First-principles data

Crystal  Space group  System  Functional  Remark  Static dielectric constant  experimental value
tetragonal B2Te5  I4/m, No. 87  -  DFT-PBEsol  doubtful  24.9  -
rhombohedral ordered Sc0.5In0.5N  R-3m, No. 166  -  DFT-PBE  -  49.3  -
Sc4InAlN6  C2/m  -2% uniaxial strain along [001]  DFT-PBE  doubtful  49.9  -
hexagonal NaSnN  P63mc, No. 186  -2% [0001] uniaxial strain  DFT-PBEsol  -  13.4  -
rhombohedral ordered AlP0.5As0.5  R3m, No. 160  -  DFT-PBE  -  11.0  -
monoclinic ordered Ge0.75Sn0.25O2  C2/m, No. 12  -  DFT-PBEsol  doubtful  14.5  -
orthorhombic MgZn2Se3  Imm2, No. 44  -  DFT (LDA)  -  9.0  -
orthorhombic MgZn2Te3  Imm2, No. 44  -  DFT (LDA)  -  10.0  -
Mg3S2Se  P-3m1  -2% biaxial strain in the (11-20) plane  DFT (LDA)  -  13.9  -
trigonal K3ClI2  P-3m1, No. 164  -2.4% (11-20) biaxial strain  DFT-PBEsol  -  5.4  -
rhombohedral ordered Mo0.25W0.75S2  R3m, No. 160  (0001) in-plane biaxial strain of -2.25%, no out-of-plane cell relaxation  PBE+D3(BJ)  -  12.2  -
wurtzite LiCl  -  (0001) in-plane biaxial strain of -2.4%, no out-of-plane cell relaxation  DFT-PBEsol  -  4.3  unstrained LiCl (Fm-3m): static permittivity = 11.86 (290 K)
TiPtSi  F-43m  on the lattice of HfPtSi  DFT-PBEsol  -  26.0  -
rhombohedral GaBP2  R3m, No. 160  -  DFT-PBE  doubtful  11.5  -
trigonal K2AgBr3  P-3m1, No. 164  in the K2AgCl3 lattice  DFT-PBEsol  -  5.7  -
tetragonal TlSbO2  P4mm, No. 99  -0.75% (001) biaxial strain  PBE+D3(BJ)  -  17.9  -
cubic ordered Mg0.75Cd0.25O  Pm-3m, No. 221  at 4.5 GPa  DFT-PBEsol  -  16.1  -
ZnO  P42/mnm  +1% biaxial strain in the (001) plane  DFT-PBE  doubtful  10.4  unstrained ZnO (P63mc): static permittivity = 9 (300 K, bulk)
rutile MgF2  P42/mnm  -3.6% biaxial strain in the (001) plane, other dimensions held  r²SCAN+D3(BJ)  -  4.9  unstrained MgF2 (P42/mnm): static permittivity = 5.289 (powder, 300 K, capacitance at 1 kHz)
beta-Si3N4  -  P63/m starting geometry  DFT-PBE  -  8.2  static permittivity = 7.9 (β, ceramic, 298 K)
Janus SnSSe  P3m1  at 3 GPa  PBE+D3(BJ)  doubtful  20.5  -
half-Heusler TaFeSb  F-43m, No. 216  +3% strain along the [110] axis, no transverse cell relaxation  DFT-PBE  -  38.8  -
pseudocubic CdIn2Se4  -  -2.4% [100] uniaxial strain  DFT-PBEsol  doubtful  11.8  -
trigonal InAl5Sb6  P31m, No. 157  -  DFT-PBE  doubtful  14.0  -